double perovskite RuLa<sub>2</sub>LiO<sub>6</sub>, ε_[010] = -1.5%, uniaxial by MACE-MPA-0 (machine-learned potential) (remark: not the ground state) => volume 12.5 Å³ per atom [lab value: unstrained RuLa2LiO6 (P21/c): volume 12.20 Å³/atom (diffraction)]
SnHgSeTe in R3m by SevenNet-l3i5 (machine-learned potential) => volume 28.3 Å³ per atom
La5Pb3 in P63/mcm, -1.2% biaxial strain in the (0001) plane by DFT (r2SCAN) => volume 35.0 Å³ per atom
Sn<sub>3</sub>Ge<sub>4</sub>C in P3m1, biaxially strained by -2.25% in the (10-10) plane by SevenNet-0 (machine-learned potential) => volume 23.7 Å³ per atom
Al<sub>2</sub>Ga<sub>2</sub>NSb<sub>3</sub> in P-4m2 by MACE-MPA-0 (machine-learned potential) (remark: doubtful: it relaxed to a cell whose proportions differ from the given one's by over 8%) => volume 24.3 Å³ per atom
CdZn3S2Te2 in Cmm2, Cmm2 order by PET-MAD-S 1.6 (machine-learned potential) => volume 25.3 Å³ per atom
In4Ga2PAs5 in P3m1 by MACE-MPA-0 (machine-learned potential) => volume 27.2 Å³ per atom
silver subfluoride (Ag2F) in P-3m1 by DFT (PBE) => volume 15.5 Å³ per atom [lab value: volume 14.56 Å³/atom (diffraction)]
trigonal TaWZrC3 in P3m1, #156 by PET-OMAD-S (machine-learned potential) => volume 11.2 Å³ per atom
Pb<sub>5</sub>C<sub>3</sub>Ge<sub>2</sub> in P3m1 by optB88-vdW => volume 24.3 Å³ per atom
Al<sub>6</sub>GaSbAs<sub>6</sub> in Imm2 by PET-OMAD-S+D3(BJ) (machine-learned potential) => volume 23.0 Å³ per atom
sodalite-type Al<sub>6</sub>Cd<sub>4</sub>O<sub>12</sub>S by SevenNet-l3i5+D3(BJ) (machine-learned potential) => volume 15.3 Å³ per atom
W<sub>2</sub>CGe in R-3m by DFT (PBEsol) => volume 13.3 Å³ per atom
Ge2Sc2Te5 in P-3m1 by rev-vdW-DF2 => volume 29.2 Å³ per atom
AlCoRuTa in P4mm, biaxially strained by +0.75% in the (001) plane by DFT (PBEsol) => volume 13.8 Å³ per atom
TiSiC<sub>2</sub> in P3m1, biaxially strained by -0.5% in the (11-20) plane by DFT (PBEsol) => volume 11.5 Å³ per atom